Computed values

HgMn3Se3Te (space group P3m1) | DFT (PBEsol) (remark: not the ground state) | atomic volume 26.8 Å³ per atom
CuIn2 (space group Fm-3m) | DFT (PBEsol) | electronic density of states near the Fermi level (within about 0.4 eV) 0.326 states/eV per atom | maximum zone-centre vibrational frequency of the computational cell 175.9 cm⁻¹
HfZr₄WN₆ (space group P3m1, #156) | r²SCAN+SOC | electronic density of states near the Fermi level (within about 0.4 eV) 0.339 states/eV per atom
Sn₃GeO₈ (space group P4̄m2, #115), ε_biax = -1% in the (110) plane | DD-PBE0 | calculated direct gap Eg,dir 4.385 eV
Mo₄SSe₅Te₂ (space group Pm, #6) | rVV10 | atomic volume 22.2 Å³ per atom
Ga₄CO₄ (space group I4̄, #82) | hybrid DFT (HSE06) | calculated direct gap Eg,dir 3.475 eV
InCdBiBr₄Cl₂ (space group C2, #5) | DFT (PBEsol) | heat of formation -0.93 eV per atom
Cu3BiSe4 (space group I-42m) | SevenNet-0 (machine-learned potential) | polycrystalline shear modulus in the Voigt-Reuss-Hill approximation 7.68 GPa | aggregate Young's modulus Y (VRH) 21.98 GPa | elastic stiffness coefficient c11 61.62 GPa | elastic stiffness coefficient c12 50.54 GPa | elastic stiffness coefficient c13 48.82 GPa | elastic stiffness coefficient c33 57.76 GPa
BaCu2GeS4 (space group P3121), +1.6% biaxial strain in the (0001) plane | DFT (r2SCAN) | lowest optical-branch frequency at the BZ center (negative for an imaginary mode) 47.43 cm⁻¹ | mean high-frequency relative permittivity 7.054 | directionally averaged long-wavelength refractive index 2.656
AgGaCl₃Br (space group P1, #1) | evGW0@r²SCAN | calculated direct gap Eg,dir 6.122 eV
InAuSb₂ (space group Pmm2, #25) | DFT (PBEsol) (remark: doubtful: the cells may differ in a second way, such as a distortion that only some of them made, so their differences needn't come from the stated change) | electronic density of states near the Fermi level (within about 0.2 eV) 0.434 states/eV per atom | mean Fermi speed 9.271 10⁵ m/s
NaRhSe₂ (space group R3̄m, #166) | DFT-LDA | atomic volume 19.4 Å³ per atom
CsOsF6 (space group R-3), +3% uniaxial strain along [1-100] | PET-OMat-S (machine-learned potential) (remark: without LO-TO splitting) | maximum zone-center phonon frequency (no LO-TO splitting) 626 cm⁻¹
La₂PtAl₃ (space group R3̄m, #166) | HSEsol | lowest optical-branch frequency at the BZ center (negative for an imaginary mode) 84.19 cm⁻¹
CsK₃Au₂Sb₂ (space group Pm, #6) | DFT (r2SCAN) | heat of formation -0.61 eV per atom
Fe₃GaAl₂ (space group P4/mmm, #123) | vdW-DF-cx | atomic volume 11.8 Å³ per atom
C₃IN (space group P2₁/m, #11), at 3 GPa | r²SCAN0 | calculated bandgap energy 4.48 eV
VN (space group I4/mmm, #139), cell parameters taken from FeN | DFT (r2SCAN) | electronic density of states near the Fermi level (within about 0.4 eV) 0.888 states/eV per atom | maximum zone-centre vibrational frequency of the computational cell 553.0 cm⁻¹
TiSi₃C₄ (space group P3m1, #156), at 5 GPa | DFT (r2SCAN) | atomic volume 10.8 Å³ per atom
BaHfS₃ (space group R3̄c, #167) | r²SCANh | calculated bandgap energy 2.05 eV
NbReSeTe₃ (space group P3m1, #156) | rVV10 | B0 40 GPa
BaPdCuGa (space group R3m, #160) | hybrid DFT (HSE06) | B0 53 GPa
LaNi₂Al₃ (space group P6/mmm, #191) | HSE12s | lowest optical-branch frequency at the BZ center (negative for an imaginary mode) 120.2 cm⁻¹
Ca₂MgAl₆C₆ (space group P3̄1m, #162) | WC | hole effective mass (harmonic mean over directions) 0.489 m_e
CaPdO₃ (space group P6₃mc, #186), cell parameters taken from BaPdO₃ | DSH | calculated direct gap Eg,dir 5.110 eV
Al₂O₃ (space group R3m, #160), +2.4% equibiaxial strain in (101̄0), other strain components zero | DFT (r2SCAN) | calculated bandgap energy 4.68 eV [experiment: unstrained Al2O3 (R-3c): band gap = 8.8 eV]
In2Ga2P3Sb (space group Cmm2) | DFT (r2SCAN) | heat of formation -0.32 eV per atom
NaAgC₂ (space group P6̄m2, #187) | PET-OMat-S+D3(BJ) (machine-learned potential) | atomic volume 21.5 Å³ per atom
GaBP₂ (space group P3m1, #156), +2.4% equibiaxial strain in (101̄0), other strain components zero | DFT (r2SCAN) | avg. NN distance rNN 2.107 Å | shortest P–X distance (X in the first shell) 2.015 Å | maximum distance from P to its first-shell neighbors 2.402 Å
Os3As2 (space group P-3m1) | DFT (r2SCAN) | electronic density of states near the Fermi level (within about 0.2 eV) 0.666 states/eV per atom
AlB3N4 (space group Pm), -1.5% uniaxial strain along [001] | r²SCAN+rVV10 | E_strain 2.133 meV atom⁻¹ | uniaxial stress σ (positive in tension) -5.297 GPa
RuPt (space group P4/mmm, #123), +6.75% [100]/[001] shear strain | PBEsol+SOC | electronic density of states near the Fermi level (within about 0.2 eV) 1.381 states/eV per atom | mean Fermi speed 4.509 10⁵ m/s | E_strain 43.65 meV atom⁻¹ | shearing stress (τ) 14.46 GPa